DFT results

Q: What does r²SCAN+rVV10 give for InSn2S4 [P2_1/m]?
A: The V/N is 23.2 Å3/atom.

Q: What does r²SCAN+rVV10 give for scheelite-type HfGeO4?
A: The V/N is 10.2 Å3/atom.
Experimentally, it has a volume of 10.34 Å³/atom (diffraction).

Q: What does r2SCAN meta-GGA give for Ti3Ni4Ga2 [R-3m]?
A: The V/N is 13.7 Å3/atom.

Task: estimate the r²SCAN+rVV10 result for SbAs3Se6 [P21/m].
Answer: V/N 25.7 Å3/atom

Task: estimate the r²SCAN+rVV10 result for Sr2OSe [P4/nmm].
Answer: V/N 24.4 Å3/atom

Q: What does r2SCAN meta-GGA give for PrFeSi [P4/nmm]?
A: The V/N is 20.1 Å3/atom.

Task: estimate the r²SCAN+rVV10 result for Li4TaNb3O12 [R3].
Answer: V/N 10.4 Å3/atom

Task: estimate the r2SCAN meta-GGA result for ErPaO4 [P4/mmm].
Answer: V/N 12.6 Å3/atom

Q: What does r2SCAN meta-GGA give for V4InGaC2 [P-6m2]?
A: The V/N is 12.5 Å3/atom.

Task: estimate the r2SCAN meta-GGA result for HfZn3 [Pm-3m].
Answer: V/N 16.0 Å3/atom

Task: estimate the r2SCAN meta-GGA result for ScPd4Au3 [I4/mmm].
Answer: V/N 16.3 Å3/atom

Task: estimate the r2SCAN meta-GGA result for NbRu15B24 [P3m1].
Answer: V/N 9.4 Å3/atom

Task: estimate the r2SCAN meta-GGA result for Ba2Zr3Nb4O18 [P2_1/c].
Answer: V/N 13.8 Å3/atom

Q: What does r²SCAN+rVV10 give for ScIn2 [Cmmm]?
A: The V/N is 22.2 Å3/atom.

Q: What does HSE06 hybrid DFT give for YCr(BO3)2 [R-3]?
A: The V/N is 10.2 Å3/atom.

Q: What does r²SCAN+rVV10 give for CuHg2AlSe4 [I-42m]?
A: The V/N is 24.9 Å3/atom.